Benchmark for pyrochlore Gd2Ti2O7

Formation energy. Calculations give -3.439 eV/atom with HSE, -3.59 eV/atom with r²SCAN, -3.621 eV/atom with r²SCAN+U and -3.724 eV/atom with PBE+U. Experiment gives -3823 kJ/mol, or -3.602 eV/atom (formation enthalpy, high-temperature oxide melt solution calorimetry).

Curie-Weiss temperature. Calculations give -18 K with r²SCAN. Measurements give -10 K (pyrochlore, approximate).

Bulk modulus. Calculations give 202 GPa with r²SCAN and 201 GPa with r²SCAN+U. Experiment gives 176 GPa (high-pressure X-ray diffraction).